First-principles data

orthorhombic CH$_{3}$GeNO [Pnma, #62], at 4 GPa
functional: HSE06+D3
unit cell dimension a: 7.501 Å
lattice parameter b: 5.986 Å
length of lattice vector c: 6.521 Å
theoretical density: 2.669 g cm⁻³
average nearest-neighbour interatomic distance: 1.367 Å
shortest Ge–neighbor distance in the first coordination shell: 1.503 Å
measured: CH3GeNO (Pnma): a = 8.01, b = 6.67, c = 6.97 Å (single crystal, 178 K, single-crystal X-ray diffraction, on the paper's own axes)

orthorhombic HfCuPb [Pnma, #62], +1% biaxial strain in the (100) plane
functional: r²SCAN
unit cell dimension a: 6.809 Å
lattice parameter b: 4.040 Å
length of lattice vector c: 8.537 Å
theoretical density: 12.70 g cm⁻³
average nearest-neighbour interatomic distance: 2.697 Å
shortest Hf–neighbor distance in the first coordination shell: 2.787 Å

Sn4C2TeSe [P-6m2], at 6 GPa
functional: r²SCAN
unit cell dimension a: 3.659 Å
length of lattice vector c: 13.17 Å
theoretical density: 7.672 g cm⁻³
average nearest-neighbour interatomic distance: 2.577 Å
shortest C–neighbor distance in the first coordination shell: 2.457 Å
maximum distance from C to its first-shell neighbors: 2.457 Å

C10F8 [P21/c], at 0.5 GPa
functional: r2SCAN+D3(BJ)
unit cell dimension a: 8.723 Å
lattice parameter b: 6.096 Å
length of lattice vector c: 8.550 Å
theoretical density: 2.177 g cm⁻³
average nearest-neighbour interatomic distance: 1.339 Å
shortest C–neighbor distance in the first coordination shell: 1.324 Å

monoclinic Zr$_{2}$W$_{3}$Ni [C2, #5], at 8 GPa
functional: PBEsol
unit cell dimension a: 5.299 Å
lattice parameter b: 8.146 Å
length of lattice vector c: 5.204 Å
theoretical density: 13.62 g cm⁻³
average nearest-neighbour interatomic distance: 2.671 Å

rhombohedral BaSrPCl [R3m, #160]
functional: r²SCAN
unit cell dimension a: 4.539 Å
length of lattice vector c: 22.04 Å
theoretical density: 3.692 g cm⁻³
average nearest-neighbour interatomic distance: 3.116 Å

orthorhombic Cd$_{3}$Hg$_{2}$S$_{5}$ [Imm2, #44], +1.5% biaxial strain in the (001) plane
functional: HSE06
unit cell dimension a: 4.240 Å
lattice parameter b: 21.18 Å
length of lattice vector c: 5.779 Å
theoretical density: 5.750 g cm⁻³
average nearest-neighbour interatomic distance: 2.562 Å
shortest S–neighbor distance in the first coordination shell: 2.558 Å

monoclinic TaMo$_{2}$PtSe$_{8}$ [P2/m, #10]
functional: r2SCAN+rVV10
unit cell dimension a: 5.991 Å
lattice parameter b: 3.495 Å
length of lattice vector c: 12.40 Å
theoretical density: 7.669 g cm⁻³
average nearest-neighbour interatomic distance: 2.553 Å
interaxial angle β in the conventional cell: 90.50 °

tetragonal Cu$_{2}$HgSnS$_{4}$ [I-42m, #121], -3% biaxial strain in the (001) plane
functional: r²SCAN
unit cell dimension a: 5.421 Å
length of lattice vector c: 11.37 Å
theoretical density: 5.712 g cm⁻³
average nearest-neighbour interatomic distance: 2.340 Å
shortest Sn–neighbor distance in the first coordination shell: 2.436 Å
maximum distance from Sn to its first-shell neighbors: 2.436 Å
measured: unstrained Cu2HgSnS4 (tetragonal, I-42m): a = 5.58 Å, density 5.66 g/cm³ (from X-ray cell)

Al4Zr2C5 [R-3m], +1.5% biaxial strain in the (10-10) plane
functional: r²SCAN
unit cell dimension a: 3.335 Å
length of lattice vector c: 41.62 Å
theoretical density: 4.308 g cm⁻³
average nearest-neighbour interatomic distance: 2.099 Å
shortest Zr–neighbor distance in the first coordination shell: 2.359 Å
maximum distance from Zr to its first-shell neighbors: 2.410 Å

tetragonal LaRhNiSnSb [P4/nmm, #129]
functional: r²SCAN
unit cell dimension a: 4.437 Å
length of lattice vector c: 10.50 Å
theoretical density: 8.692 g cm⁻³
average nearest-neighbour interatomic distance: 2.706 Å
shortest La–neighbor distance in the first coordination shell: 3.342 Å
maximum distance from La to its first-shell neighbors: 3.451 Å

orthorhombic Si$_{3}$CGe$_{2}$ [Imm2, #44], at 6 GPa
functional: r²SCAN
unit cell dimension a: 3.539 Å
lattice parameter b: 10.77 Å
length of lattice vector c: 5.074 Å
theoretical density: 4.150 g cm⁻³
average nearest-neighbour interatomic distance: 2.047 Å

Ti10B5CSi4 [Pm]
functional: r²SCAN
unit cell dimension a: 5.462 Å
lattice parameter b: 3.132 Å
length of lattice vector c: 15.64 Å
theoretical density: 4.106 g cm⁻³
average nearest-neighbour interatomic distance: 2.275 Å
interaxial angle β in the conventional cell: 96.76 °

hexagonal Hf$_{3}$Zr$_{3}$PtSb$_{2}$ [P-62m, #189]
functional: r²SCAN
unit cell dimension a: 7.786 Å
length of lattice vector c: 3.693 Å
theoretical density: 10.69 g cm⁻³
average nearest-neighbour interatomic distance: 2.851 Å
shortest Hf–neighbor distance in the first coordination shell: 2.673 Å
maximum distance from Hf to its first-shell neighbors: 2.673 Å

orthorhombic B$_{3}$AlSb$_{4}$ [Amm2, #38]
functional: r²SCAN
unit cell dimension a: 3.869 Å
lattice parameter b: 7.828 Å
length of lattice vector c: 11.11 Å
theoretical density: 5.393 g cm⁻³
average nearest-neighbour interatomic distance: 2.341 Å

orthorhombic Co (cobalt) [Cmcm, #63], spins ferromagnetic
functional: r²SCAN
unit cell dimension a: 2.445 Å
lattice parameter b: 9.286 Å
length of lattice vector c: 7.579 Å
theoretical density: 9.098 g cm⁻³
average nearest-neighbour interatomic distance: 2.372 Å
measured: Co (α, hcp, P63/mmc): density 8.9 g/cm³ (293 K)